Computed values

| Crystal | Symmetry | System | Method | Remark | Result | experiment |
|---|---|---|---|---|---|---|
| scheelite ZrGeO4 | - | - | optB88-vdW | - | formation energy -2.79 eV/atom | - |
| ZrGe2CuN | P4/mmm | - | r2SCAN+SOC | - | cell volume per atom 15.6 A^3/atom | - |
| cadmium tin oxide (CdSnO3) | Cmcm, No. 63 | - | AM05 | - | calculated direct gap Eg,dir 0.810 eV | CdSnO3 (Pnma): band gap 3.0 eV (powder) |
| Ti2V3Cr | R-3m | - | PBEsol | without LO-TO splitting | top zone-centre optical mode 359 cm⁻¹ | - |
| Sc3HfZr2Ni6 | C2/m | -1% biaxial strain in the (001) plane | HISS | - | D(E) averaged from about 0.4 eV below to about 0.4 eV above EF 0.472 states/eV per atom; E_strained − E_unstrained 1.845 meV atom⁻¹; average in-plane stress (tensile positive) -1.804 GPa | - |
| In2B2AsP3 | Pm, No. 6 | - | B3PW91 | - | calculated bandgap 1.10 eV | - |
| magnesium zirconium silicide (MgZr2Si) | P4/mmm, No. 123 | - | PBEsol | - | lowest Γ-point phonon frequency excluding acoustic modes (imaginary reported as negative) 176.5 cm⁻¹ | - |
| AlPO4 | P21, No. 4 | - | HISS | - | calculated bandgap 8.31 eV | AlPO4 (phase not stated): optical gap 8.1 eV |
| TaZrMo4 | F-43m | - | HSE06 | - | lowest Γ-point phonon frequency excluding acoustic modes (imaginary reported as negative) 135.2 cm⁻¹ | - |
| NaZr2BiTe2 | R-3m | - | PBEsol | - | cell volume per atom 27.2 A^3/atom | - |
| Al5P3Sb2 | I-4m2, No. 119 | - | r²SCAN | - | calculated direct gap Eg,dir 1.224 eV | - |
| manganese silicide (MnSi2) | P6422, No. 181 | - | WC | - | D(E) averaged from about 0.2 eV below to about 0.2 eV above EF 0.361 states/eV per atom; electron spin polarization in an energy window around EF 88.54 %; largest on-site spin moment 1.016 μB | - |